SCAN gives Y2AsTe (space group R-3m) an energy of formation of -1.71 eV/atom.
DFT-r2SCAN predicts that AlBNP (space group Pmc21) has a shear modulus (Hill average) of 95.88 GPa, a Young's modulus (Hill average) of 242.8 GPa, a Poisson's ratio (Hill average) of 0.266, a longitudinal speed of sound in a polycrystal of 10.06 km/s and a transverse speed of sound in a polycrystal of 5.678 km/s.
DFT-PBEsol predicts that Ti3N4 (space group C2/m) (remark: doubtful: the gap is so narrow that the bands may be inverted) has a hole mass (harmonic mean over directions) of 0.485 m_e.
DFT (LDA) gives orthorhombic CuAl (space group #51) a volume of 12.6 Å³/atom. In the lab, CuAl (C2/m) shows a volume of 14.03 Å³/atom (diffraction).
DFT-HSE06 gives rhombohedral CsNa₂InCl₆ (space group #146) a calculated smallest direct gap of 5.106 eV.
DFT-r2SCAN predicts that tetragonal TiVW₂ (space group #123) has a density of 12.78 g/cm³, a mean distance to the nearest neighbour of 2.677 Å, a lattice constant a of 3.093 Å, a lattice constant c of 6.336 Å and a mean distance from the Ti site to its 8 nearest neighbours of 2.751 Å.
DFT-HSE06 gives CuSi2P3 (space group Imm2) (-1% biaxial strain in the (100) plane) a calculated band gap of 0.23 eV.
BLYP predicts that NbMo3 (space group Immm) (at 8 GPa) has a lowest optical phonon at the zone centre (negative if imaginary) of 159.7 cm⁻¹.
HSE12s predicts that rutile RuO₂ (+3.6% shear, axes [110] and [001]) has a calculated band gap of 0.00 eV. In experiments on unstrained RuO2 (P42/mnm), the band gap is 0 eV (a metal, no gap).
PET-OMAD-S (machine-learned potential) predicts that trigonal SrZrAg₂Zn₂ (space group #164) (remark: without LO-TO splitting) has a top optical phonon of 189 cm-1.
DFT-HSE06 gives GaN (ε_[112̄0] = +2.4%, uniaxial) a calculated band gap of 3.10 eV. Experimentally, unstrained GaN (wurtzite, P63mc) has a band gap of 3.45 eV (298 K).
SG4 gives Ruddlesden-Popper Sr₂TiO₄ (space group #139) a mean electronic relative permittivity of 5.054, a long-wavelength refractive index (mean over directions) of 2.248 and a birefringence (extraordinary less ordinary index) of -0.073. Measurements on it find an electronic permittivity of 4.5 (powder, infrared reflectivity fit).
DFT-PBEsol predicts that orthorhombic Mg₂CdZnTeSe₃ (space group #25) has a bulk modulus of 49 GPa.
PET-OMat-S (machine-learned potential) predicts that monoclinic Cd₄SeTe₃ (space group #6) (remark: without LO-TO splitting) has a top optical phonon of 161 cm-1.
DFT-HSE06 predicts that cubic CoNi₃Al₈ (space group #221) has a density of states within about 0.4 eV of the Fermi level of 0.399 states/eV per atom, a shear modulus (Hill average) of 49.18 GPa, a Young's modulus (Hill average) of 130.0 GPa, a Poisson's ratio (Hill average) of 0.322, a longitudinal speed of sound in a polycrystal of 6.676 km/s and a transverse speed of sound in a polycrystal of 3.422 km/s.
MACE-MPA-0 (machine-learned potential) predicts that trigonal Pt₃Cd₂Cu (space group #164) has a bulk modulus of 160 GPa.